r²SCAN+rVV10 predicts that the WSSe monolayer (Se side down)/nickel disilicide (111) interface has a work per unit area to rigidly separate the interface of 0.366 J/m², an out-of-plane spacing between the 2D layer and the electrode of 3.25 Å, a contact work function of 4.55 eV and a vacuum level (VL) shift due to the added sheet of 0.528 eV. r²SCAN with hybrid band edges gives gallium nitride with an Al<sub>0.7</sub>Dy<sub>0.3</sub>O<sub>1.5</sub> overlayer (remark: a learned potential made the glass; this method failed a lab check: barrier for electrons; 4f levels left out) a conduction band offset (CBO, barrier for electrons) of 2.00 eV. r²SCAN+rVV10 gives a CuAu<sub>3</sub>(100)/magnesium oxide (100) stack a minimum distance across the interface d<sub>min</sub> of 2.03 Å and an interfacial dipole energy of 1.69 eV. r²SCAN+rVV10 predicts that a zirconium oxysulfide (100)/SrTiN<sub>2</sub>(001) stack has a work of separation of 2.09 J/m², a minimum distance across the interface d<sub>min</sub> of 2.14 Å and an interfacial dipole energy of 1.11 eV. DFT (r2SCAN) gives the (111) face of LaPtGe<sub>2</sub> (Cmcm) a surface energy σ of 1.07 J/m². r²SCAN+rVV10 gives Aea2 Si2CN4(100) on I-42d AgInTe2(001) a work of separation of 0.448 J/m², a minimum distance across the interface d<sub>min</sub> of 2.10 Å and an interfacial dipole energy of -0.269 eV. r²SCAN+rVV10 with HSE06 band edges gives diiron boride (001) on top of magnesium scandium sulfide (100) (remark: this method failed a lab check: a barrier's change between two metals on one substrate) a Schottky barrier Φ<sub>n</sub> of 0.660 eV and a Schottky barrier Φ<sub>p</sub> of 1.95 eV. r²SCAN+rVV10 predicts that a sodium(100)/KSnAs(10-10) stack (remark: this method failed a lab check: work of separation) has a work of separation of 0.738 J/m². r²SCAN+rVV10 with HSE06 band edges predicts that gallium(III) selenide (010) on top of magnesium germanium phosphide (110) has a valence-band edge of Ga<sub>2</sub>Se<sub>3</sub> above that of MgGeP<sub>2</sub> of -0.329 eV and a conduction-band edge of Ga<sub>2</sub>Se<sub>3</sub> above that of MgGeP<sub>2</sub> of -0.359 eV. r²SCAN+rVV10 with HSE06 band edges gives C2/c ZnSiO3(100) on P63/mmc MoS2(0001) a valence-band edge of ZnSiO<sub>3</sub> above that of MoS<sub>2</sub> of -1.14 eV and a conduction-band edge of ZnSiO<sub>3</sub> above that of MoS<sub>2</sub> of 2.96 eV. HSE06 with r²SCAN's spin-orbit shift predicts that a MoSSe/tungsten disulfide van der Waals heterostructure has a computed band gap E<sub>g</sub> of WS<sub>2</sub> of 2.04 eV and a computed band gap E<sub>g</sub> of MoSSe of 1.94 eV. r²SCAN+rVV10 predicts that a hafnium silicate (100)/aluminum antimonide (110) stack has a work of separation of 1.23 J/m², a minimum distance across the interface d<sub>min</sub> of 1.83 Å and an interfacial dipole energy of -0.769 eV. r²SCAN+rVV10 gives a rhombohedral indium monoselenide (0001)/Rb<sub>2</sub>PtC<sub>2</sub>(11-20) stack a work of separation of 0.362 J/m², a minimum distance across the interface d<sub>min</sub> of 3.29 Å and an interfacial dipole energy of 1.39 eV. DFT (r2SCAN) predicts that Fe<sub>2</sub>MnSi (Fm-3m) has a magnetic moment of 0.00 μB per atom. Measurements on Fe2MnSi (Fm-3m) find a saturation moment per atom of 0.4625 μB (2 K, spontaneous magnetization). r²SCAN+rVV10 with HSE06 band edges gives Cm AlGa3N4(010) [wurtzite (11-20)] on P-4m2 AlInP2(100) [zincblende (110)] a valence-band edge of AlGa<sub>3</sub>N<sub>4</sub> above that of AlInP<sub>2</sub> of -1.46 eV and a conduction-band edge of AlGa<sub>3</sub>N<sub>4</sub> above that of AlInP<sub>2</sub> of 0.0808 eV. r²SCAN+rVV10 predicts that a holmium monotelluride (100)/ZrRh<sub>3</sub>(100) stack has a work of separation of 3.11 J/m², a minimum distance across the interface d<sub>min</sub> of 2.50 Å and a contact potential difference of -1.55 eV. r²SCAN+rVV10 predicts that an aluminum(100)/copper tantalum sulfide (100) stack has a minimum distance across the interface d<sub>min</sub> of 2.49 Å. r²SCAN+rVV10 predicts that a copper aluminum disulfide (110)/Cu<sub>2</sub>SiSe<sub>3</sub>(010) stack has a work of separation of 1.25 J/m², a minimum distance across the interface d<sub>min</sub> of 2.23 Å and an interfacial dipole energy of -0.181 eV. r²SCAN+rVV10 with HSE06 band edges gives the tin(100)/titanium dioxide (101) (rutile structure) interface a Schottky barrier Φ<sub>n</sub> of 0.352 eV. r²SCAN+rVV10 with HSE06 band edges predicts that YAg(100) on top of cobalt aluminate (100) (remark: this method failed a lab check: a barrier's change between two metals on one substrate) has a Schottky barrier Φ<sub>n</sub> of 2.24 eV and a Schottky barrier Φ<sub>p</sub> of 2.85 eV. r²SCAN+rVV10 with HSE06 band edges gives potassium hexachloroplatinate (111) on top of silicon(111) a valence-band edge of K<sub>2</sub>PtCl<sub>6</sub> above that of Si of -1.46 eV and a conduction-band edge of K<sub>2</sub>PtCl<sub>6</sub> above that of Si of 0.345 eV. r²SCAN+rVV10 gives Fd-3m LaRu2(111) on Pbcn W2C(010) a work of separation of 4.01 J/m² and a minimum distance across the interface d<sub>min</sub> of 2.02 Å. r²SCAN+rVV10 with HSE06 band edges gives strontium chloride (111) on top of indium phosphide (110), lattice match 3 a valence-band edge of SrCl<sub>2</sub> above that of InP of -3.05 eV and a conduction-band edge of SrCl<sub>2</sub> above that of InP of 2.21 eV. r²SCAN+rVV10 gives a molybdenum phosphide (10-11)/Sm<sub>2</sub>O<sub>2</sub>Te(101) stack a minimum distance across the interface d<sub>min</sub> of 2.17 Å and an interfacial dipole energy of 2.47 eV. r²SCAN+rVV10 predicts that a platinum digermanide (010)/monoclinic zirconia(11-1) stack (remark: this method failed a lab check: work of separation) has a work of separation of 0.863 J/m². DFT (r2SCAN) gives Ni-doped Al at 600 K a free energy of solute segregation to grain boundaries of -0.637 eV, a GB segregation energy at the energetically preferred site of -0.988 eV and a solute relaxation volume of -9.05 Å³. DFT (r2SCAN) gives cobalt monosilicide on top of zinc selenide (110) an interface energy per unit area of 1.96 J/m². r²SCAN+rVV10 predicts that an indium(101)/Cu<sub>3</sub>Al(100) stack, lattice match 4 has a work of separation of 1.73 J/m², a minimum distance across the interface d<sub>min</sub> of 2.50 Å and a contact potential difference of -0.926 eV. r²SCAN+rVV10 gives P63/mmc AlTi4N3(0001) on Fm-3m LaSb(100) a work of separation of 2.36 J/m², a minimum distance across the interface d<sub>min</sub> of 2.72 Å and a contact potential difference of 0.998 eV. HSE06 with r²SCAN's spin-orbit shift gives a W<sub>0.75</sub>Mo<sub>0.25</sub>Se<sub>2</sub>/MoSSe van der Waals heterostructure a computed band gap E<sub>g</sub> of MoSSe of 1.94 eV and a computed band gap E<sub>g</sub> of W0.75Mo0.25Se2 of 1.74 eV. r²SCAN+rVV10 predicts that P63/mmc Mg(0001) on Pm-3m ThRh3(111) has a work of separation of 2.67 J/m², a minimum distance across the interface d<sub>min</sub> of 2.57 Å and a contact potential difference of -0.0322 eV. r²SCAN+rVV10 predicts that a Ca<sub>2</sub>AsI(0001)/indium phosphide (111)A stack, lattice match 3 has a work of separation of 0.556 J/m², a minimum distance across the interface d<sub>min</sub> of 2.96 Å and an interfacial dipole energy of 0.110 eV.